First-principles data

Compound; Symmetry; Method; Volume per atom [Å^3/atom]; experimental value
ordered In0.25Al0.75P; Pmn2_1, #31; r²SCAN; 21.7; -
ordered ZnSe0.8S0.2; R3m, #160; r²SCAN; 22.1; -
Cd2PI; Pna21; r²SCAN; 32.3; -
CoLiO6Si2; C2/c, #15; r²SCAN; 9.7; -
Y16HfN19; P4mm; r²SCAN; 14.8; -
Cd15Zn16AlPTe31; Cm; r²SCAN; 31.3; -
GaO4PbSb; P4_2/m, #84; r²SCAN; 15.2; -
Si2Y2Zr; P4/mbm, #127; r²SCAN; 22.4; -
As2S6Ta9; P-62m, #189; r²SCAN; 18.0; -
vanadium oxyhydroxide (VO(OH)); Pnma, #62; r²SCAN; 8.7; -
lead(II) oxide (PbO); C2/c, #15; HSE06; 22.4; PbO (P4/nmm): volume 19.67 Å³/atom (182 K, diffraction)
Cs2FRbTe; Imma, #74; r²SCAN; 37.9; -
N27Zr26; Fm-3m, #225; r²SCAN; 12.2; -
1T-TiS2; P-3m1; r²SCAN+rVV10; 19.3; volume 18.96 Å³/atom (diffraction)
Ge3NiO24Sr4Te4; P312, #149; r²SCAN; 13.4; -
Ca5O15Ta4; P-3m1, #164; r²SCAN; 12.7; -
As4B3Ga; I-42m, #121; r²SCAN+rVV10; 15.6; -
BaI4Mg; I4_1/a, #88; r²SCAN+rVV10; 41.9; -
F6NbO2V; Amm2, #38; r²SCAN+rVV10; 12.3; -
Al3Na3Sb4; I-43d, #220; r²SCAN; 25.5; -
O8RbTi5; C2/m, #12; r²SCAN; 11.9; -
Al12Ba7CaGeO24; R3m, #160; r²SCAN; 19.7; -
Ba6Ge6O25Zn6; P1, #1; r²SCAN; 15.6; -
BeCo3Si2; P2_12_12_1, #19; r²SCAN; 10.1; -
Al10Ca4IrLa6Pd39; Pmmm, #47; r²SCAN; 16.7; -
Ti5N6; P3; revTPSS; 10.2; -
Bi3Ca5; P6_3/mcm, #193; r²SCAN+rVV10; 32.0; -
NiO6Sr2Ta; I4/m, #87; r²SCAN; 12.0; -
MgMo6Se8; P-1; r²SCAN; 21.1; -
Be3Cd4S8Zn; C2, #5; r²SCAN+rVV10; 19.6; -
CrF8Fe8Mg3O32S8; P-1, #2; r²SCAN+U; 12.2; -
YCu2ScS4; Pm; r²SCAN; 19.2; -